Computed values

formula; space group; case; experiment; theory; remark; result
ilmenite-type lithium metaarsenate; -; -; volume = 9.48 Å³/atom (diffraction); GGA-PBEsol; -; atomic volume 9.6 Å^3/atom
trigonal ordered In0.5Ga0.5S0.25Se0.75; P3m1; ε_biax = +2% in the (0001) plane; -; r2SCAN+D3(BJ); -; atomic volume 26.8 Å^3/atom
orthorhombic ordered NaTa0.5Nb0.5O3; Pmm2; at a pressure of 9 GPa; -; SevenNet-0 (machine-learned potential); -; atomic volume 12.2 Å^3/atom
monoclinic Li3 Se2 Ta1 Te2; Cc; -; -; GGA-PBEsol; -; total-energy difference E − E(ordered Cmm2) 1.153 meV per atom
rhombohedral bismuth manganese trioxide; R3; -; -; GGA-PBEsol; not the ground state; atomic volume 11.9 Å^3/atom
tetragonal Cd5 Ge3 H1; I4/mcm; -; -; PBE+D3(BJ); -; ΔHf 0.23 eV/atom
orthorhombic sodium bromide; Cmcm; -; NaBr (NaCl structure, Fm-3m): band gap = 7.5 eV (approximate value); GLLB-SC; -; theoretical lowest direct band-gap energy E_dir 7.606 eV
normal spinel magnesium orthostannate; Fd-3m; -; -; revTPSS; -; theoretical lowest direct band-gap energy E_dir 1.967 eV